First-principles data

In experiments on TaCl4 (C2/m), the volume is 24.57 Å³/atom (diffraction). We ran hybrid DFT (HSE06) on TaCl4 [C2/m] and found that its mean atomic volume is 30.7 Å^3/atom.

In the lab, HgIn2Te4 (I-4) shows a volume of 33.81 Å³/atom (diffraction). When defect chalcopyrite HgIn2Te4 [I-4] is calculated with r2SCAN0, the mean atomic volume is 35.7 Å^3/atom.

We ran PBE+D3 on double perovskite barium yttrium tantalate [Fm$\bar{3}$m, cubic] and found that its mean atomic volume is 15.1 Å^3/atom.

In the lab, Nb3Ge (Pm-3n) shows a volume of 17.25 Å³/atom (diffraction). When A15 triniobium germanide is calculated with B3LYP, the mean atomic volume is 17.4 Å^3/atom.

When MgFe2O4 (P4122) is measured, the volume is 9.98 Å³/atom (diffraction). We ran hybrid DFT (HSE06) on inverse spinel magnesium ferrite [Imma, orthorhombic] and found that its mean atomic volume is 10.4 Å^3/atom.

Experiment gives ScRh3 (Pm-3m) a volume of 14.81 Å³/atom (diffraction). When ScRh$_{3}$ [Pm$\bar{3}$m, cubic] is calculated with DFT (r2SCAN), the mean atomic volume is 14.8 Å^3/atom.

As measured, FePt (P4/mmm) has a volume of 13.70 Å³/atom (diffraction). We ran revPBE+D3 on L10 iron platinum [P4/mmm, tetragonal] and found that its mean atomic volume is 13.4 Å^3/atom.

In the lab, V2O5 (Pmmn) shows a volume of 12.91 Å³/atom (diffraction). We ran PBE+D3 on α-vanadia and found that its mean atomic volume is 12.9 Å^3/atom.